Calculated properties

We ran r²SCAN on monoclinic Co2PtNi8 [No. 12] and found that its lattice constant a is 12.81 Å, its lattice constant b is 3.510 Å, its lattice constant c is 5.584 Å, its density is 10.70 g/cm³, its mean distance to the nearest neighbour is 2.439 Å and its β of the conventional cell is 104.8 °.

We ran r²SCAN on PtCoO2 delafossite and found that its lattice constant a is 2.822 Å and its lattice constant c is 17.80 Å. In the lab, it shows a = 2.823, c = 17.808 Å (delafossite, hexagonal setting, powder XRD).

We ran r²SCAN on a Mo substitutional on Zn in kesterite-type CZTS (1 of 4 replaced) and found that its lattice constant a is 5.412 Å, its lattice constant c is 10.91 Å, its mean distance from the doped site to its 4 nearest neighbours is 2.307 Å and its change in volume per atom is 0.696 %.

When rhombohedral Cr2MoVO6 [No. 146] is calculated with GGA-PBEsol, the lattice constant a is 4.710 Å and the lattice constant c is 14.78 Å.

When hexagonal GaAl2As3 [No. 186] is calculated with HSE, the lattice constant a is 4.009 Å, the lattice constant c is 19.78 Å, the density is 4.203 g/cm³, the mean distance to the nearest neighbour is 2.458 Å and the shortest distance between two atoms is 2.456 Å.

When monoclinic molybdenum oxytrichloride (MoOCl3) [No. 5] is calculated with r2SCAN+rVV10, the lattice constant a is 12.15 Å, the lattice constant b is 3.916 Å and the lattice constant c is 10.64 Å.

We ran r²SCAN on a C substitutional on N in trigonal Sc3N2 [No. 164] (1 of 14 replaced) and found that its lattice constant a is 3.219 Å, its lattice constant c is 7.943 Å, its mean distance from the doped site to its 6 nearest neighbours is 2.250 Å and its change in volume per atom is 0.800 %.

We ran r²SCAN on a Hf substitutional on Yb in trigonal YbPdTl [No. 157] (1 of 9 replaced) (remark: doubtful) and found that its lattice constant a is 7.785 Å.

We ran GGA-PBEsol on N substituting for C in Mn2ZrCSi [Cmcm] (1 in 6) and found that its lattice constant a is 3.471 Å, its lattice constant b is 10.31 Å, its lattice constant c is 6.820 Å, its mean distance from the doped site to its 2 nearest neighbours is 1.753 Å and its change in volume per atom is -0.227 %.

When a vanadium substitutional on Sn (6-fold site) in hexagonal Pt2Sn3 [No. 194] (with 16.7% vanadium) is calculated with r²SCAN, the lattice constant a is 4.347 Å, the lattice constant c is 12.82 Å, the mean distance from the doped site to its 6 nearest neighbours is 2.837 Å and the change in volume per atom is -2.855 %.

When Ti6Al2O [P-3m1] is calculated with r²SCAN, the lattice constant a is 5.783 Å, the lattice constant c is 4.674 Å, the density is 4.380 g/cm³, the mean distance to the nearest neighbour is 2.260 Å and the shortest distance between two atoms is 2.098 Å.

When tetragonal Cs2NbSeCl5 [No. 107] is calculated with HSE, the lattice constant a is 7.514 Å, the lattice constant c is 10.73 Å, the density is 3.369 g/cm³, the mean distance to the nearest neighbour is 2.709 Å and the shortest distance between two atoms is 2.316 Å.